Calculated properties

crystal; symmetry; system; theory; remark; result; lab value
trigonal AlGaN₂; P3m1; -; PBE; -; static relative permittivity 9.7; -
orthorhombic Cd₄SeTe₃; Pmm2; -; AM05; -; ΔE (vs. Pm phase) -2.04 meV per atom; -
Mo3SnS8; Pmm2; +1.2% biaxial strain in the (010) plane; PBE+D3(BJ); -; "a-axis length 3.264 Å; lattice parameter b 11.83 Å; unit cell dimension c 5.864 Å; density ρ 4.864 g cm⁻³; avg. NN distance rNN 2.432 Å; smallest first-neighbour distance of molybdenum 2.408 Å"; -
fcc Pt; -; -; SCAN; -; "density of states within about 0.2 eV of the Fermi energy 1.626 states/eV per atom; mean magnitude of the group velocity on the Fermi surface 4.747 10⁵ m/s"; -
Ga2TeSe; P3m1; +1.6% biaxial strain in the (0001) plane, other dimensions held; HSE06@PBE; -; calculated direct band gap 0.672 eV; GaTe0.5Se0.5 (alloy, monoclinic, C2/m): band gap 1.8 eV (nanostructure, photoluminescence)
monoclinic Ge₂Si₃; C2/m; +1.2% isotropic strain within the (001) plane; PBEsol; -; "energy relative to the unstrained structure 3.029 meV per atom; average in-plane stress (tensile positive) 1.879 GPa"; -
tetragonal FeGeNi₂; P4/mmm; +2% isotropic strain within the (001) plane; r2SCAN; "not the ground state; doubtful"; volume 11.8 Å³ per atom; -
rhombohedral HfO₄Sn; R3̄m; under 7.5 GPa pressure; HSE06@PBE; -; calculated bandgap energy 4.15 eV; -
monoclinic MgO₄Zn₃; Cc; -1% isotropic strain within the (001) plane; PBEsol; -; volume 11.8 Å³ per atom; -
orthorhombic GaN₃ScY; Imm2; with the lattice vectors of YScInN₃; LDA (VWN); -; calculated direct band gap 1.353 eV; -
Ge2InSbTe5; P3m1; -; PBEsol; -; density of states within about 0.4 eV of the Fermi energy 0.331 states/eV per atom; -
tetragonal O₆Pb₂TiZr; I4/m; -; PBE; -; calculated bandgap energy 2.08 eV; -
trigonal MoSSe; P3̄m1; -; optB88-vdW; -; calculated direct band gap 1.457 eV; -
Pb7SnS4Se4; Cmmm; -0.5% biaxial strain in the (100) plane; PBEsol; -; "longest Pb–X distance (X = first-shell neighbor) 3.016 Å; lattice strain perpendicular to the (100) planes 0.365 %"; -
monoclinic CuInO₈W₂; C2/c; -; B3LYP; -; calculated direct band gap 1.954 eV; -
Hf3ZrO8; P-4m2; +2.4% biaxial strain in the (001) plane, other dimensions held; PBE0@PBE; -; calculated bandgap energy 6.70 eV; -